When ZnPbHgSnS₄ [Pmm2, orthorhombic] is calculated with r²SCAN, the mass density is 6.533 g/cc, the average nearest-neighbour interatomic distance is 2.615 angstrom, the unit-cell parameter a is 3.872 angstrom, the b is 5.761 angstrom, the c-axis lattice parameter is 8.204 angstrom and the mean Pb–neighbor distance (6 nearest neighbors) is 2.947 angstrom. We ran HSE06 on LiPtIn2 [Fm-3m] and found that its theoretical energy gap is 0.00 eV. We ran PBEsol on Ca₂CdSeO₆ [R-3, rhombohedral] and found that its elastic-constant Debye temperature TD is 415.4 K. We ran r²SCAN on InGaBP₃ [P6₃mc, hexagonal] (-1% (0001) biaxial strain) and found that its perpendicular strain ε⊥ along the (0001) normal is 0.344 %. We ran r²SCAN on Ti₃Ta₃Al₂C₄ [P3m1, trigonal] and found that its phonon-limited basal-plane resistivity at 300 K is 25.54 μΩ·cm, its c-axis resistivity due to electron-phonon scattering at 300 K is 108.8 μΩ·cm, its electron-phonon mass enhancement parameter λ is 0.293 and its mean free path le of conduction electrons at 300 K is 7.423 nm. When W₂S₃Te [Imm2, orthorhombic] is calculated with rVV10, the B0 is 51 GPa. When ScCo3C [Pm-3m] is calculated with MS2, the DOS near EF (about ±0.2 eV) is 0.475 states/eV per atom. We ran BEEF-vdW on Al₂In₂PAsSb₂ [Cm, monoclinic] and found that its lowest q = 0 optical phonon frequency ν_opt (minus sign if imaginary) is 36.74 cm-1. We ran LAK on SnCl₂ [C2/m, monoclinic] (-1.2% (100) biaxial strain) and found that its theoretical min. direct gap is 2.882 eV. Measurements on unstrained SnCl2 (Pnma) find a band gap of 3.9 eV (300 K, diffuse reflectance). When Zr₈Co₂NiPd [P422, tetragonal] is calculated with LDA, the formation energy is -0.38 eV per atom. We ran LDA on CsInC₂S₆ [R-3, rhombohedral] and found that its theoretical min. direct gap is 1.177 eV. We ran LDA on BiGaAlAs₃ [C222₁, orthorhombic] and found that its DOS near EF (about ±0.4 eV) is 0.248 states/eV per atom. We ran HSE06 on AlB₂N₃ [P6₃mc, hexagonal] (P = 8 GPa) and found that its theoretical min. direct gap is 6.714 eV. When La₂FeMo₃C₄ [C222, orthorhombic] is calculated with r²SCAN, the volume is 14.7 Å3/atom. When Cd₂HgSe₂Te [Cm, monoclinic] is calculated with AM05 (remark: doubtful: it includes the strain energy of another functional's geometry), the formation energy is -0.41 eV per atom. When HfSi₂C₃ [Imm2, orthorhombic] is calculated with mBEEF, the volume is 11.9 Å3/atom. When SrCuIn [C2/m, monoclinic] is calculated with HSE06, the DOS near EF (about ±0.2 eV) is 0.412 states/eV per atom. We ran PBEsol on LiGaS2 [P-4m2] and found that its lowest q = 0 optical phonon frequency ν_opt (minus sign if imaginary) is 115.3 cm-1, its mean phonon thermal conductivity κph at a temperature of 300 K is 25.24 W/(m K), its 300 K lattice thermal conductivity (LTC) transverse to the c axis is 32.20 W/(m K), its lattice thermal conductivity in the c direction at 300 K is 11.32 W/(m K), its lattice thermal conductivity (κxx + κyy + κzz)/3 at 300 K with one isotope per element is 26.13 W/(m K) and its mean electronic dielectric constant ε∞ is 5.051. In experiments on LiGaS2 (Pna21), the thermal conductivity is 8.44 W/(m K) (along a, 296.5 K, laser flash) and the thermal conductivity is 10.06 W/(m K) (along c, 296.6 K, laser flash). When zinc blende BP [F-43m, cubic] (+2% strain along [110], no Poisson relaxation) is calculated with r2SCAN+D3(BJ)-ATM, the lowest q = 0 optical phonon frequency ν_opt (minus sign if imaginary) is 796.5 cm-1, the mean electronic dielectric constant ε∞ is 8.759 and the zero-frequency electronic refractive index (directional average) is 2.960. Measurements on unstrained BP (F-43m) find a refractive index of 3. Measurements on unstrained BP (zinc-blende, F-43m) find an electronic permittivity of 8.2. When RbCaH₂F [P4/mmm, tetragonal] (under uniaxial strain of +0.8% in the [100] direction) is calculated with r²SCAN, the theoretical energy gap is 3.57 eV. We ran r²SCAN on Sc₂O₂S [P-3m1, trigonal] (+3% (0001) biaxial strain) and found that its volume is 14.1 Å3/atom. Experimentally, unstrained Sc2O2S (P63/mmc) has a volume of 13.43 Å³/atom (diffraction). We ran MACE-MPA-0 (machine-learned potential) on Sn₂PbSi [I-42d, tetragonal] and found that its lowest q = 0 optical phonon frequency ν_opt (minus sign if imaginary) is 24.44 cm-1. When MgCN2 [Pnma] (at 3 GPa) is calculated with DD-RSH-CAM, the theoretical energy gap is 7.20 eV. We ran HSE06 on rutile GeO₂ [P4₂/mnm, tetragonal] (-2.25% (110) biaxial strain, out-of-plane dimension fixed) and found that its theoretical min. direct gap is 4.466 eV. Experimentally, unstrained GeO2 (rutile, P42/mnm) has an optical gap of 5.35 eV (direct-allowed transition).